Computed values

PdCu5 (C2/m, No. 12) by DFT (PBE) -> formation energy -0.05 eV per atom
ordered Zr0.25Ti0.75N (Pm-3m, No. 221), neutral titanium vacancy defect, supercell of 32 atoms by DFT (PBE) -> density of states within about 0.4 eV of the Fermi level 0.413 states/eV per atom
Mg3ZnCd2Te6 (P31m, No. 157) by DFT (PBEsol) -> bulk modulus 40 GPa
SbI3Cl2F6 (P-1, No. 2) by SevenNet-0+D3(BJ) (machine-learned potential) -> volume 24.9 Å³ per atom
Pb4SnS4Se (I4mm, No. 107) by PET-MAD-S 1.6 (machine-learned potential) -> formation energy -0.64 eV per atom
Ge3Bi2Te6 (Cm), In substituting for Ge (site 2 of 3), 1 in 9 by PET-MAD-S 1.6 (machine-learned potential) (remark: doubtful: it includes the strain energy of another functional's geometry) -> substitution energy -0.77 eV
rock-salt hafnium monocarbide(110) surface, slab thickness = 8.1 Å by DFT (LDA) -> surface energy 4.08 J/m²; vs observed: HfC (phase not stated): mean surface energy = 1.825 J/m² (1773 K, multiphase equilibrium)
TlAlPAs(010) surface (Pm, No. 6), slab thickness = 14.6 Å by DFT (LDA) (remark: doubtful: it includes the strain energy of another functional's geometry) -> surface energy 0.60 J/m²
Hf2TiS6 (P-3m1), neutral S vacancy (site 2 of 3), 36-atom cell, from the pure elements by PBE+D3(BJ) -> formation energy 2.61 eV
Ti2CN (P4/mmm), (110) surface, 4.2 Å film by DFT (LDA) -> density of states within about 0.2 eV of the Fermi level 0.359 states/eV per atom
AlInO3(11-20) surface (R3c, No. 161), slab thickness = 7.8 Å by MACE-MPA-0 (machine-learned potential) -> surface energy 1.22 J/m²
MoN (molybdenum mononitride) (I4/mmm, No. 139), (101) slab, slab thickness = 8.3 Å by DFT (PBE) -> work function 4.37 eV; vs observed: MoN (phase not stated): work function = 5.33 eV (capacitor top electrode material)
SnCuO2 (P4mm), sheet, 1 layer by PBE+D3(BJ) -> work function 4.88 eV
TaMo(010) surface (Cmmm, No. 65), slab thickness = 11.5 Å by DFT (PBEsol) -> density of states within about 0.2 eV of the Fermi level 0.822 states/eV per atom
Ga2NAs (R3m), (11-20) surface, 3.6 Å film by DFT (PBE) -> ionization energy 5.31 eV
WC-type niobium mononitride, carbon incorporated on the nitrogen sublattice, doped with 5.56% carbon and biaxially strained by -0.5% in the (0001) plane by DFT (r2SCAN) -> density of states within about 0.4 eV of the Fermi level 0.164 states/eV per atom
AgTlSe(010) surface (Pnma, No. 62), slab thickness = 11.5 Å by DFT (LDA) -> electron affinity 4.14 eV
Nb2O5 (niobia) (Pmmn, No. 59), (010) slab, slab thickness = 6.4 Å by r2SCAN+rVV10 -> electron affinity 3.78 eV; vs observed: Nb2O5 (phase not stated): electron affinity = 4.25 eV (from conduction band minimum versus vacuum)
In2B3N5 (Imm2) by DFT (PBEsol) -> mean electronic relative permittivity 6.780, long-wavelength refractive index (mean over directions) 2.604
Fe3Sn(0001) surface (P63/mmc, No. 194), slab thickness = 8.5 Å by DFT (LDA) -> work function 4.85 eV
TaSi2 (tantalum disilicide), (001)-oriented slab, approx. thickness 9 Å, Hf instead of the outermost Ta by DFT (PBE) -> work function 3.66 eV
InGaAl4P4As2 (C2, No. 5) by GFN1-xTB (tight binding) -> longitudinal speed of sound in a polycrystal 5.547 km/s, transverse speed of sound in a polycrystal 2.894 km/s, elastic Debye temperature 341.7 K
YNbO4 (yttrium orthoniobate) (P2/c, No. 13), (001) slab, slab thickness = 7.9 Å by DFT (PBEsol) -> electron affinity 3.65 eV
corundum-type vanadium trioxide(0001) surface, slab thickness = 4.8 Å by DFT (PBE) -> work function 3.22 eV; vs observed: V2O3 (R-3c): work function = 4.9 eV (photoemission spectroscopy)
stishovite (silicon dioxide) (P42/mnm, No. 136), (100) slab, slab thickness = 4.2 Å by SevenNet-l3i5 (machine-learned potential) -> surface energy 0.99 J/m²; vs observed: SiO2 (amorphous): mean surface energy = 0.26 J/m² (siloxane (Si-O-Si) surface)
BaMgSi(100) surface (P4/nmm, No. 129), slab thickness = 9.2 Å by DFT (r2SCAN) -> mean distance to the nearest neighbour 2.912 Å, distance between the film's outermost nuclei 7.124 Å, shortest distance between two atoms 2.677 Å
SnGe9 (Cm) by DFT (LDA) -> density of states within about 0.4 eV of the Fermi level 0.046 states/eV per atom
zinc-blende ZnTe(110) surface, slab thickness = 4.4 Å by DFT (PBEsol) -> ionization energy 5.46 eV; vs observed: ionisation energy = 5.75 eV ((110) face)
ordered Mg0.5Cd0.25Zn0.25O (P3m1, No. 156) by PBE+D3 -> electron effective mass 0.23 electron masses
Zr2CN (P4/mmm) by PET-OMat-S (machine-learned potential) -> volume 12.6 Å³ per atom
SnGe2SeTe2(11-20) surface (P3m1, No. 156), slab thickness = 4.2 Å by PW91 -> calculated band gap 0.84 eV
m-hafnium dioxide, nitrogen incorporated on the oxygen sublattice (4-fold site), 12.5% N doping by DFT (PBEsol) -> lattice constant a 5.075 Å, lattice constant b 5.195 Å, lattice constant c 5.269 Å, mean distance from the doped site to its 4 nearest neighbours 2.207 Å, change in volume per atom 1.193 %